compound  space group  system  lab value  functional  result
K2TaNbS6  Fm-3m, no. 225  -  -  SevenNet-0 (machine-learned potential)  shear modulus (VRH average) 33.41 GPa; Young's modulus (Voigt–Reuss–Hill average) 85.97 GPa; relative total energy (Pmm2 phase taken as zero) 94.82 meV per atom
Cu4GaAsO8  I-4m2, no. 119  -  -  PET-OMat-S (machine-learned potential)  shear modulus (VRH average) 37.86 GPa; Young's modulus (Voigt–Reuss–Hill average) 98.30 GPa; c11 260.7 GPa; c12 108.5 GPa; c13 58.81 GPa; c33 49.42 GPa
HfO2  P42/nmc  -  HfO2 (P21/c): shear modulus = 109.2 GPa (powder, sonic resonance at room temperature); HfO2 (monoclinic, P21/c): Young's modulus = 240 GPa (298 K)  r2SCAN  shear modulus (VRH average) 64.29 GPa; Young's modulus (Voigt–Reuss–Hill average) 174.4 GPa; c11 396.0 GPa; c12 247.2 GPa; c13 71.83 GPa
half-Heusler ZrNiSn  F-43m  -  shear modulus = 85 GPa (half-Heusler, isotropic polycrystal, printed as c44, RUS), Young's modulus = 187.7 GPa (half-Heusler, polycrystal, hot-pressed, RUS)  PBEsol  shear modulus (VRH average) 79.58 GPa; Young's modulus (Voigt–Reuss–Hill average) 199.4 GPa; c11 257.7 GPa; c12 72.95 GPa; c44 72.02 GPa
Ge3C5  P-43m, no. 215  -  -  PBE  shear modulus (VRH average) 175.8 GPa; Young's modulus (Voigt–Reuss–Hill average) 407.1 GPa; c11 381.7 GPa; c12 106.5 GPa; c44 207.1 GPa
Co2AgCu  P-6m2, no. 187  -  -  PET-OMat-S (machine-learned potential)  shear modulus (VRH average) 52.38 GPa; Young's modulus (Voigt–Reuss–Hill average) 140.0 GPa; c11 240.7 GPa; c12 138.7 GPa; c13 76.02 GPa; c33 233.0 GPa
In2Ga3P5  C2, no. 5  -  -  SevenNet-l3i5 (machine-learned potential)  shear modulus (VRH average) 37.60 GPa; Young's modulus (Voigt–Reuss–Hill average) 94.08 GPa; Poisson's ratio (Voigt–Reuss–Hill average) 0.251; calculated Vickers hardness (empirical relation) 5.677 GPa; vL (polycrystal) 5.132 km s⁻¹; transverse wave speed cT in a polycrystalline solid 2.958 km s⁻¹
TiPtSi  F-43m, no. 216  on the lattice of TiNiSi  -  PET-OMat-S (machine-learned potential)  shear modulus (VRH average) 83.57 GPa; Young's modulus (Voigt–Reuss–Hill average) 231.6 GPa; c11 417.6 GPa; c12 295.9 GPa; c44 103.3 GPa; Poisson's ratio (Voigt–Reuss–Hill average) 0.385
InNa3O2  Pmmm, no. 47  -  -  SevenNet-l3i5 (machine-learned potential)  shear modulus (VRH average) 20.06 GPa; Young's modulus (Voigt–Reuss–Hill average) 49.52 GPa; highest zone-center phonon frequency of the computed cell 379.2 cm-1; Poisson's ratio (Voigt–Reuss–Hill average) 0.234; vL (polycrystal) 4.126 km s⁻¹; transverse wave speed cT in a polycrystalline solid 2.432 km s⁻¹
Ca2HfSnO6  C2/m, no. 12  -  -  LDA  shear modulus (VRH average) 89.85 GPa; Young's modulus (Voigt–Reuss–Hill average) 231.2 GPa; Poisson's ratio (Voigt–Reuss–Hill average) 0.286; vL (polycrystal) 6.842 km s⁻¹; transverse wave speed cT in a polycrystalline solid 3.742 km s⁻¹
InYAl2N4  Cm, no. 8  -  -  PET-OMAD-S (machine-learned potential)  shear modulus (VRH average) 39.34 GPa; Young's modulus (Voigt–Reuss–Hill average) 108.1 GPa; Poisson's ratio (Voigt–Reuss–Hill average) 0.373; vL (polycrystal) 6.346 km s⁻¹; transverse wave speed cT in a polycrystalline solid 2.852 km s⁻¹; Debye temperature from elastic constants 402.6 K
Pd  Fm-3m  -  shear modulus = 43 GPa (polycrystal), Young's modulus = 112 GPa (fcc, 298 K), C11 = 227.1 GPa (fcc, 298 K), C12 = 175.2 GPa (280 K), C44 = 71.73 GPa (single crystal, 300 K), Poisson's ratio = 0.39 (296 K, annealed)  PET-MAD-S 1.6 (machine-learned potential)  shear modulus (VRH average) 39.28 GPa; Young's modulus (Voigt–Reuss–Hill average) 109.6 GPa; c11 199.1 GPa; c12 161.7 GPa; c44 64.26 GPa; Poisson's ratio (Voigt–Reuss–Hill average) 0.395
Ti2NbMoC4  R3m, no. 160  -  -  PET-OMat-S (machine-learned potential)  shear modulus (VRH average) 169.5 GPa; Young's modulus (Voigt–Reuss–Hill average) 423.1 GPa; c11 498.5 GPa; c12 158.4 GPa; c13 183.4 GPa; c33 471.9 GPa
LiAg7  Fm-3m, no. 225  -  -  LDA  shear modulus (VRH average) 39.47 GPa; Young's modulus (Voigt–Reuss–Hill average) 106.6 GPa; c11 147.3 GPa; c12 104.9 GPa; c44 59.76 GPa
YSc2InN4  I4/mmm  -  -  LDA  shear modulus (VRH average) 128.6 GPa; Young's modulus (Voigt–Reuss–Hill average) 318.6 GPa; c11 368.6 GPa; c12 108.0 GPa; c13 127.8 GPa
Cu2SiO3  Cmc2_1, no. 36  -  -  SevenNet-l3i5 (machine-learned potential)  shear modulus (VRH average) 17.51 GPa; Young's modulus (Voigt–Reuss–Hill average) 47.17 GPa